HSE06 predicts that 15R-carborundum (biaxially strained by +1.6% in the (11-20) plane, cell otherwise fixed) has a computed E<sub>g</sub>^dir of 4.189 eV, a ΔE vs. the undeformed cell of 9.748 meV per atom and an avg. in-plane stress (+ = tension) of 9.205 GPa. Measurements on unstrained SiC (cubic, F-43m) find a smallest direct gap of 6.0 eV (300 K).

HSE06 predicts that CdAl2S4 (P-42m) has a computed E<sub>g</sub>^dir of 3.574 eV. In experiments on CdAl2S4 (tetragonal, I-4), the band gap is 4.2 eV (approximate).

PBE0 gives CaClI (C2/m) (under 2 GPa pressure) a computed E<sub>g</sub>^dir of 6.128 eV.

evGW@r2SCAN gives Cs<sub>2</sub>SCl<sub>4</sub>IBr (I4mm) a computed E<sub>g</sub>^dir of 4.220 eV.

evGW@r2SCAN gives Cu4SnSiS6 (Cm) a computed E<sub>g</sub>^dir of 1.270 eV. Experiment gives Cu2Sn0.5Si0.5S3 (alloy, Cc) a band gap of 1.4 eV.

HSE06 predicts that Y2VPO8 (I-4m2) has a computed E<sub>g</sub>^dir of 4.675 eV.

HSE06 gives indium sulphide (Pbcn) a computed E<sub>g</sub>^dir of 1.494 eV. When In2S3 (β, I41/amd) is measured, the smallest direct gap is 2.03 eV (300 K, optical).

PBEsol gives AlGaYAs<sub>3</sub> (C222<sub>1</sub>) a computed E<sub>g</sub>^dir of 1.123 eV.

GW (G0W0@HSE06) predicts that strontium dioxide (Cmcm) has a computed E<sub>g</sub>^dir of 6.223 eV.

PBEsol predicts that ordered GeS<sub>0.4</sub>Se<sub>0.2</sub>Te<sub>0.4</sub> (C2/m) (remark: doubtful: the gap is so narrow that the bands may be crossed or inverted) has a computed E<sub>g</sub>^dir of 0.078 eV.

HSE06 predicts that ordered InP<sub>0.4</sub>As<sub>0.4</sub>Sb<sub>0.2</sub> (Cm) ([100] axis strained uniaxially by +1.6%) has a computed E<sub>g</sub>^dir of 0.349 eV.

HSE06 predicts that BeSrAsH (P3m1) has a computed E<sub>g</sub>^dir of 3.088 eV.

HSE06 predicts that K2HgSe2 (I4/mmm) has a computed E<sub>g</sub>^dir of 2.661 eV.

TPSS gives CaIrO3-type magnesium metagermanate ((100)-plane biaxial strain: +1%) a computed E<sub>g</sub>^dir of 2.510 eV. In experiments on unstrained MgGeO3 (Pbca), the optical gap is 5.68 eV (polycrystal, 295 K, diffuse reflectance).

HSEsol gives AlBN<sub>2</sub> (Pm) ((100)-plane biaxial strain: -1.5%) a computed E<sub>g</sub>^dir of 4.312 eV.

SCAN0 gives InCuBr<sub>4</sub> (I-4) a computed E<sub>g</sub>^dir of 3.533 eV.

SOGGA gives ordered Sc<sub>0.4</sub>In<sub>0.4</sub>Al<sub>0.2</sub>N (R-3m) (under 3 GPa pressure) a computed E<sub>g</sub>^dir of 1.874 eV.

AM05 gives AgCsSiF<sub>6</sub> (P312) a computed E<sub>g</sub>^dir of 3.469 eV.

LDA gives Na<sub>2</sub>CsP (R3m) (remark: doubtful: the gap is so narrow that the bands may be crossed or inverted) a computed E<sub>g</sub>^dir of 0.153 eV.

HSE06 predicts that RbYTe2 (R-3m) has a computed E<sub>g</sub>^dir of 2.971 eV and a reciprocal of the direction-averaged inverse hole effective mass of 0.352 m_e.

PBEsol gives LuAlO3 (R32) (on the lattice of GaAlO3) a computed E<sub>g</sub>^dir of 4.997 eV.

TPSSh predicts that NiBaO2 (Cmcm, no. 63) (+1.2% shear strain between [001] and [010]) has a computed E<sub>g</sub>^dir of 1.782 eV, a ΔE vs. the undeformed cell of 0.150 meV per atom and a τ of 0.278 GPa.

HSE06+D3(BJ) gives Ge3S4Se2 (P3m1) a computed E<sub>g</sub>^dir of 1.300 eV, a Hill-averaged shear modulus G<sub>H</sub> of 30.80 GPa, a polycrystalline Young's modulus (Hill) of 76.00 GPa, an elastic constant C<sub>11</sub> of 171.0 GPa, an elastic constant C<sub>12</sub> of 46.11 GPa and an elastic constant C<sub>13</sub> of 13.47 GPa.

HSE06 gives hexagonal-diamond Ge (P63/mmc) (started as lonsdaleite) a computed E<sub>g</sub>^dir of 0.496 eV.